{"formula": "Cd8Se5Te3", "sg": "Cm", "case": "neutral Se vacancy (site 3 of 5), 32-atom cell, from the pure elements", "xc": "PBEsol", "remark": "doubtful", "E_f [eV]": 2.6}
{"formula": "Ta₃MoW₂N₆", "sg": "P3, #143", "xc": "rVV10", "remark": "doubtful: it includes the strain energy of another functional's geometry", "E_form [eV atom⁻¹]": -0.7}
{"formula": "indium(III) phosphide (InP)", "case": "(110) slab, ~8 Å thick, outermost P replaced by Bi", "xc": "PW91", "conduction band minimum below the vacuum level [eV]": 3.5}
{"formula": "BaAgNiP2", "sg": "I-4m2", "xc": "LDA", "average volume per atom [A^3/atom]": 19}
{"formula": "Nb₂AsP", "sg": "Pc, #7", "xc": "PET-OMAD-S (machine-learned potential)", "E_form [eV atom⁻¹]": -0.9}
{"formula": "HfZrSi2", "sg": "Pmc21", "case": "(010) surface, 10.6 Å film", "xc": "PW91", "average DOS within approximately ±0.2 eV of the Fermi level [states/eV per atom]": 0.661}
{"formula": "Ba₄ZrSn₃P₄Cl₄", "case": "nanosheet", "xc": "SevenNet-l3i5 (machine-learned potential)", "remark": "doubtful: the cell and its end members may not have kept one structure", "mixing enthalpy ΔH_mix with respect to BaSnPCl and BaZrPCl in the same 2D structure [meV per atom]": -19.02}
{"formula": "dirhodium phosphide (Rh₂P)", "sg": "Fm3̄m, #225", "case": "neutral vacant phosphorus site (Va_P), supercell of 24 atoms", "xc": "PBEsol", "mean outward relaxation of the nearest neighbours around the defect [angstrom]": 0.007, "largest atomic shift in the host crystal [angstrom]": 0.120}
{"formula": "WCTe", "sg": "Cmc2₁, #36", "xc": "PBE+D3(BJ)", "average volume per atom [A^3/atom]": 16}
{"formula": "SnSiO₄", "sg": "P321, #150", "xc": "r2SCAN", "E_form [eV atom⁻¹]": -2.2}
{"formula": "Mg3HgGe2Se8", "sg": "C2", "xc": "PBE", "conduction-band effective mass [m_0]": 0.14}
{"formula": "TiTaCo₆", "sg": "P4/mmm, #123", "case": "hafnium dopant on a tantalum site (Hf_Ta), 1 in every 4 substituted", "xc": "LDA", "a-axis lattice constant [angstrom]": 3.536, "lattice parameter c [angstrom]": 7.045, "mean dopant–neighbour distance over the 12 closest atoms [angstrom]": 2.540, "relative variation of the volume per atom [%]": 0.518}
{"formula": "ScInGa₂O₆(101̄0) surface", "sg": "P3̄m1, #164", "case": "film 8.6 angstroms in thickness", "xc": "PBE", "calculated bandgap [eV]": 1.9}
{"formula": "PbSbS₂Br(100) surface", "sg": "C2/m, #12", "case": "film 13.7 angstroms in thickness", "xc": "PBEsol", "calculated bandgap [eV]": 1.0}
{"formula": "Ge₂STe", "sg": "Cm, #8", "case": "neutral tellurium interstitial (Teᵢ), 36-atom host supercell, chemical potentials taken from the elemental phases", "xc": "MACE-MPA-0 (machine-learned potential)", "E_f [eV]": 1.2}
{"formula": "B19 WIr(100) surface", "case": "film 11.1 angstroms in thickness", "xc": "PET-MAD-S 1.6 (machine-learned potential)", "surface energy γ [J/m²]": 2.9}
{"formula": "Fe4Co", "sg": "R-3m", "case": "(10-11) surface, 8.3 Å film", "xc": "PET-OMat-S (machine-learned potential)", "surface energy γ [J/m²]": 2.6}
{"formula": "AsPTe₃", "case": "neutral vacant phosphorus site (Va_P) in a sheet, 30-atom host supercell, chemical potentials taken from the elemental phases", "xc": "LDA", "remark": "doubtful", "E_f [eV]": 1.6}
{"formula": "Sc₃AlN₄", "sg": "Pm3̄m, #221", "xc": "LDA", "average volume per atom [A^3/atom]": 10}
{"formula": "GeSSe", "sg": "P3m1, #156", "case": "nanosheet, 2L", "xc": "PBE+D3(BJ)", "average nearest-neighbour interatomic distance [angstrom]": 2.478, "height difference Δz between the highest and lowest atoms [angstrom]": 8.752, "average interlayer spacing [angstrom]": 5.845}
{"formula": "Sr₇Mg", "sg": "P6̄m2, #187", "xc": "r2SCAN", "remark": "doubtful", "average DOS within approximately ±0.4 eV of the Fermi level [states/eV per atom]": 1.192}
{"formula": "B2 ScAg(110) surface", "sg": "Pm3̄m, #221", "case": "film 9.6 angstroms in thickness", "xc": "PBEsol", "E_vac − E_F [eV]": 3.7}
{"formula": "elemental silver (Ag)", "case": "(0001) slab, ~10 Å thick, outermost Ag replaced by In", "xc": "PBEsol", "average nearest-neighbour interatomic distance [angstrom]": 2.865, "height difference Δz between the highest and lowest atoms [angstrom]": 7.481, "distance from a substituent to the closest unsubstituted atom of the slab [angstrom]": 3.040}
{"formula": "SnGeSSe₃", "sg": "Pm, #6", "case": "nanosheet, 2L", "xc": "PET-MAD-S 1.6+D3(BJ) (machine-learned potential)", "cleavage energy [J/m²]": 0.3}
{"formula": "KF", "sg": "Fm-3m", "xc": "PBEsol", "frequency of the highest optical mode at Γ in the computed cell [cm^-1]": 200.6}
{"formula": "hcp zinc", "lab value": "a = 2.665, c = 4.947 Å (293 K), density 7.13 g/cm³ (distorted hcp)", "xc": "PBE", "a-axis lattice constant [angstrom]": 2.655, "lattice parameter c [angstrom]": 4.910, "mass density [g/cm³]": 7.247, "average nearest-neighbour interatomic distance [angstrom]": 2.655, "shortest nearest-neighbor distance [angstrom]": 2.655}
{"formula": "γ-molybdenum monocarbide(112̄0) surface", "sg": "P6̄m2, #187", "case": "film 7.2 angstroms in thickness", "lab value": "bulk MoC (phase not stated): band gap 0 eV (a metal, no gap)", "xc": "PBE", "calculated bandgap [eV]": 0.0}
{"formula": "ZrGeSi", "sg": "Fdd2", "case": "(010) surface, 6.8 Å film", "xc": "PET-OMat-S (machine-learned potential)", "surface energy γ [J/m²]": 1.4}
{"formula": "SnGeSb4Se4Te4", "sg": "Cm", "case": "sheet, 1 layer", "xc": "rVV10", "remark": "doubtful", "ionization potential [eV]": 5.0}
{"formula": "bulk Janus 3R-MoSSe", "case": "nanosheet, 2L", "xc": "optB86b-vdW", "remark": "doubtful", "conduction-band effective mass [m_0]": 0.55}
{"formula": "TaRu₃(111) surface", "sg": "Pm3̄m, #221", "case": "film 4.5 angstroms in thickness", "xc": "PBEsol", "surface energy γ [J/m²]": 2.6}
{"formula": "6H-CdI2", "sg": "P-3m1", "lab value": "CdI2 (P3m1): volume 35.47 Å³/atom (diffraction)", "xc": "PET-OMat-S+D3(BJ) (machine-learned potential)", "average volume per atom [A^3/atom]": 36}